According to HSE06, Na4CuPdF8 in P-1 (-0.8% (100) biaxial strain) has a highest spin moment of any atom of 0.813 Bohr magnetons.

According to r²SCAN, TiSi2O6 in C222 has a hole conductivity effective mass (directional harmonic mean) of 2.101 m_0.

According to BLYP, PbTiO3 in R3m has a volume of 14 Å³/atom. In experiments on PbTiO3 (P4mm), the volume is 12.63 Å³/atom (diffraction).

At the WC level, AgInCl4 in C2/m (remark: doubtful) shows a hole conductivity effective mass (directional harmonic mean) of 2.453 m_0.

According to PBEsol, YAl2 in Fd-3m (+0.5% (001) biaxial strain) has a density of electronic states g(E) within roughly 0.2 eV on either side of the Fermi level of 0.599 states/eV per atom.

At the optB88-vdW level, AlB2-type TiB2 (remark: doubtful: it includes the strain energy of another functional's geometry) shows an enthalpy of formation of -1.1 eV atom⁻¹. In experiments on it, the formation enthalpy is -324.1 kJ/mol (hexagonal).

At the PET-MAD-S 1.6 (machine-learned potential) level, wurtzite GaSb (Cmc21 symmetry before relaxation) shows a volume of 29 Å³/atom.

According to AM05, ZrWN2 in P-6 (-1.5% (10-10) biaxial strain) has a density of electronic states g(E) within roughly 0.4 eV on either side of the Fermi level of 0.150 states/eV per atom, a strain energy Es of 9.679 meV atom⁻¹ and an average in-plane stress (σxx + σyy)/2 (tensile > 0) of -9.104 GPa.

According to r²SCAN, NbFeBi in F-43m (using the NbFeSb cell parameters) has an average nearest-neighbor distance of 2.565 Å and an average of the 4 shortest interatomic distances from the Bi site of 2.565 Å.

At the PET-MAD-S 1.6+D3(BJ) (machine-learned potential) level, SnGeSi8C10 in Pm (shear strain of +1.8% between the [001] and [010] directions) shows a strain energy Es of 1.460 meV atom⁻¹ and a shear stress of 2.392 GPa.

At the PBE level, In3GaN4 in P3m1 (-1% (0001) biaxial strain) shows a theoretical band-gap energy of 0.0 eV.

At the SevenNet-0 (machine-learned potential) level, Cs2LiFeF6 in P-3m1 shows a compression modulus of 22 GPa.

At the PBE+U level, NaCa3V4O12 in R-3 shows a volume of 11 Å³/atom.

According to LDA, CdZnO2 in P3m1 (-2.25% (0001) biaxial strain, out-of-plane dimension fixed) (remark: without LO-TO splitting) has a highest phonon wavenumber at q = 0 (without LO–TO splitting) of 604 cm⁻¹.

At the rSCAN level, AlB2-type NbB2 in P6/mmm (pressurized to 5 GPa) shows a volume of 9 Å³/atom.

According to PET-OMat-S (machine-learned potential), spinel Y2CdS4 (-1.5% (001) biaxial strain) has a strain energy Es of 2.623 meV atom⁻¹ and an average in-plane stress (σxx + σyy)/2 (tensile > 0) of -1.098 GPa.

According to PBE, Mg2CdZnO4 in P3m1 (+3.6% (11-20) biaxial strain, out-of-plane dimension fixed) has a strain energy Es of 24.40 meV atom⁻¹ and an average in-plane stress (σxx + σyy)/2 (tensile > 0) of 7.826 GPa.

According to LDA, Mg2TiGeO6 in R3 (-3% (0001) biaxial strain) has an out-of-plane strain ε⊥ for the (0001) orientation of 2.246 %.

At the r²SCAN level, LuAlO3 in Imma (+3% shear strain between [100] and [010]) shows a hole conductivity effective mass (directional harmonic mean) of 1.041 m_0, a strain energy Es of 2.663 meV atom⁻¹ and a shear stress of 2.906 GPa.

At the rVV10 level, GeSSe in P3m1 shows an arithmetic mean of the Voigt and Reuss shear moduli of 10.59 GPa, a Young's modulus (Voigt–Reuss–Hill average) of 28.99 GPa, a C11 of 73.81 GPa, a C12 of 49.16 GPa, a C13 of 26.04 GPa and a C33 of 32.13 GPa.

According to PBE0, wurtzite BP in P63mc (+0.5% biaxial strain in the (0001) plane) has a theoretical band-gap energy of 2.6 eV. Experiment gives unstrained BP (F-43m) a band gap of 2.0 eV (298 K).

According to PBE+D3(BJ), HfZrV2S8 in P2/m (treated as non-magnetic) has a volume of 19 Å³/atom.

According to PBE, KRuHf2O6 in C2/m has a mass density of 6.440 g cm⁻³, an average nearest-neighbor distance of 2.068 Å, a unit-cell edge length a of 11.26 Å, a unit-cell edge length b of 5.698 Å, a cell length c of 5.367 Å and a conventional unit cell angle β of 117.3 deg.

According to PBE, CoB in Cmcm has a minimum optical phonon frequency ω_min at the Γ point (imaginary modes negative) of 189.6 cm⁻¹.

At the PBEsol level, Hf2SnSiO8 in Immm (remark: doubtful: it includes the strain energy of another functional's geometry) shows an enthalpy of formation of -2.8 eV atom⁻¹.

At the PBEsol level, Li2AuSb in F-43m shows a volume of 17 Å³/atom. As measured, it has a volume of 16.71 Å³/atom (diffraction).

At the MACE-MPA-0 (machine-learned potential) level, LiH2AlCO5 in Imma shows an enthalpy of formation of -2.0 eV atom⁻¹.

According to LDA, VCoSi in F-43m has an enthalpy of formation of -0.6 eV atom⁻¹.

According to PBEsol, CdCuZnTe3 in Imm2 (+1% uniaxial strain along [010]) has a density of electronic states g(E) within roughly 0.2 eV on either side of the Fermi level of 0.442 states/eV per atom, a strain energy Es of 0.342 meV atom⁻¹ and a uniaxial tensile stress (negative in compression) of 0.386 GPa.

At the PET-OMAD-S (machine-learned potential) level, TaP in I41md (-4.5% axial strain in the [100] direction) shows a volume of 15 Å³/atom.

At the PBEsol level, SnZrO3 in Pm-3m shows a volume of 14 Å³/atom.

According to PBE+D3(BJ), NbMoSSe3 in P3m1 (+1% uniaxial strain along [1-100]) has a density of electronic states g(E) within roughly 0.2 eV on either side of the Fermi level of 0.463 states/eV per atom, a strain energy Es of 0.835 meV atom⁻¹ and a uniaxial tensile stress (negative in compression) of 1.523 GPa.